Computed values

| formula | symmetry | case | functional | remark | result | experiment |
|---|---|---|---|---|---|---|
| KF | Fm-3m, #225 | - | r²SCAN+D3 | - | cell parameter a 5.284 Å | a = 5.36 Å (rock salt, X-ray diffraction) |
| green phase CuGd2BaO5 | - | - | r²SCAN+D4 | - | cell parameter a 12.253 Å; lattice constant b 5.709 Å; lattice constant c 7.213 Å | a = 12.321, b = 5.724, c = 7.226 Å (diffraction, on the paper's own axes) |
| Ni3Sn-type InSc3 | - | - | vdW-DF2 | - | enthalpy of formation -0.21 eV atom⁻¹ | - |
| RbCuZrSe3 | Cmcm | on the r2SCAN+rVV10 structure | DD-r²SCANH with spin-orbit coupling | - | calculated energy band gap 1.06 eV | band gap = 0.95 eV (diffuse reflectance) |
| Ba3MgNb2O9 | P-3m1 | - | HSE06+D3 | - | ion-clamped dielectric constant 4.28 | - |
| B1 RbCl | - | - | optB86b-vdW | - | longitudinal elastic wave velocity 3.19 km/s; transverse sound speed c_T 1.72 km/s; θ_D 163 K | longitudinal speed of sound = 3.077 km/s (isotropic speed), transverse speed of sound = 1.65 km/s (rock salt, 300 K, Hill average of single-crystal elastic constants, resonance), Debye temperature = 168.9 K (from elastic constants, ultrasonic elastic constants at low temperature) |
| Co3V | P63/mmc, #194 | - | optB88-vdW | - | average volume per atom 10.8 Å³ per atom | Co3V (P6/mmm): volume = 11.21 Å³/atom (diffraction) |
| Li2MoO6Te | P21/c, #14 | - | PBE0 | - | cell parameter a 5.368 Å; lattice constant b 13.167 Å; lattice constant c 8.432 Å; β 124.58 degrees | - |
| fluorite CdF2 | Fm-3m | - | SCAN | without LO-TO splitting | top zone-centre optical mode 304 cm-1 | highest zone-centre phonon = 315 cm⁻¹ (300 K, Raman scattering) |
| wurtzite AlN | - | - | optB88-vdW | - | enthalpy of formation -1.67 eV atom⁻¹ | formation enthalpy = -1.648 eV/atom (298.15 K) |
| Ni3B | Pnma, #62 | - | AM05 | - | enthalpy of formation -0.31 eV atom⁻¹ | formation enthalpy = -88.9 kJ/mol, or -0.23 eV/atom (orthorhombic, 298 K) |
| hP12-WB2 | P63/mmc | - | r²SCAN+D4 | - | single-crystal elastic constant C33 731 GPa; single-crystal elastic constant C44 248 GPa; single-crystal elastic constant C66 242 GPa | - |
| K2Mo3O10 | C2/c | - | DFT-HSE06 | of the electrons alone, at long wavelengths | refraction index 1.69; double refraction 0.0767 | - |
| pyrite-type RhSe2 | - | - | HSE06+D3 | - | average volume per atom 17.4 Å³ per atom | volume = 17.84 Å³/atom (diffraction) |
| yellow-phase SnCsI3 | - | geometry from r2SCAN plus rVV10 nonlocal correlation | G0W0 from HSE06 | - | calculated energy band gap 3.48 eV | - |
| NbBr5 | P-1, #2 | - | AM05 | it relaxed far from the starting structure | average volume per atom 115.2 Å³ per atom | volume = 30.28 Å³/atom (215 K, diffraction) |